First-principles data

With BLYP, we obtain for K2SiO3 (space group P21/c, No. 14) (remark: it relaxed far from the starting structure) a cell parameter a of 6.367 angstrom, a b of 13.591 angstrom, a unit cell dimension c of 16.132 angstrom and an angle β between lattice vectors a and c of 108.71 degrees.
With r²SCAN, we obtain for C15 ScNi2 a cell parameter a of 6.845 angstrom. Measurements on it find a = 6.926 Å (C15 Cu2Mg type).
With r2SCANh, we obtain for EuZn2P2 (space group P-3m1, No. 164) a ΘD of 357 K.
With r2SCAN0, we obtain for zinc-blende GaAs (remark: without LO-TO splitting) a highest Γ-point phonon frequency of 275 cm^-1. In experiments on GaAs (F-43m), the highest zone-centre phonon is 267.5 cm⁻¹ (zone-centre TO phonon).
With r2SCAN+D3, we obtain for dwornikite (NiSO4·H2O) a cell parameter a of 6.741 angstrom, a b of 7.627 angstrom, a unit cell dimension c of 7.356 angstrom and an angle β between lattice vectors a and c of 117.22 degrees. Experimentally, NiSO4·H2O (C2/c) has a = 6.829, b = 7.605, c = 7.463 Å (monoclinic kieserite type (alpha), single crystal, 293 K, C2/c setting, single-crystal XRD, on the paper's own axes).
Calculations on CaMgSiO4 olivine with RPBE yield a cell parameter a of 11.365 angstrom, a b of 6.498 angstrom and a unit cell dimension c of 4.916 angstrom. In experiments on CaMgSiO4 (Pnma), a = 11.105, b = 6.381, c = 4.821 Å (diffraction, on the paper's own axes).
Calculations on EuBiW2O9 (space group Pnma, No. 62) with LDA yield a cell volume per atom of 13 Å³ per atom. Experiment gives it a volume of 13.99 Å³/atom (293 K, diffraction).
With r²SCAN, we obtain for otavite (CdCO3) a cell volume per atom of 11 Å³ per atom. As measured, it has a volume of 11.39 Å³/atom (diffraction).